Calculated properties

At the DFT-PBEsol level, In6P4AsSb (P3m1) shows an average volume per atom of 27.3 A^3/atom.

According to hybrid DFT (HSE06), AlV2C MAX phase (P63/mmc) (under biaxial strain of -0.5% in the (11-20) plane) has an average volume per atom of 11.5 A^3/atom.

According to EAM (force field), TiCu3 (Pmmn) has an average volume per atom of 13.3 A^3/atom.

According to SCAN, CaMgSn (P4/nmm) has an average volume per atom of 27.2 A^3/atom. As measured, CaMgSn (Pnma) has a volume of 26.68 Å³/atom (diffraction).

At the PET-OMAD-S (machine-learned potential) level, NaKAsH (P3m1) shows an average volume per atom of 23.9 A^3/atom.

At the HISS level, Sn2Ge3C (P3m1) (under biaxial strain of -1.2% in the (10-10) plane) shows an average volume per atom of 21.5 A^3/atom.

According to hybrid DFT (HSE06), NiPt2Cu2Ga (P2/m) has an average volume per atom of 13.1 A^3/atom.

At the vdW-DF-cx level, CuNaC2 (P4/mmm) shows an average volume per atom of 17.2 A^3/atom.

According to DFT (LDA), wurtzite InP has an average volume per atom of 24.7 A^3/atom. As measured, InP (F-43m) has a volume of 25.03 Å³/atom (diffraction).

At the DFT (r2SCAN) level, AgTi2B2 (Cmmm) shows an average volume per atom of 11.9 A^3/atom.

According to hybrid DFT (HSE06), InCo2Y2 (Immm) (remark: doubtful) has an average volume per atom of 21.3 A^3/atom.

According to AM05, Al5Nb3 (Fmm2) has an average volume per atom of 16.5 A^3/atom.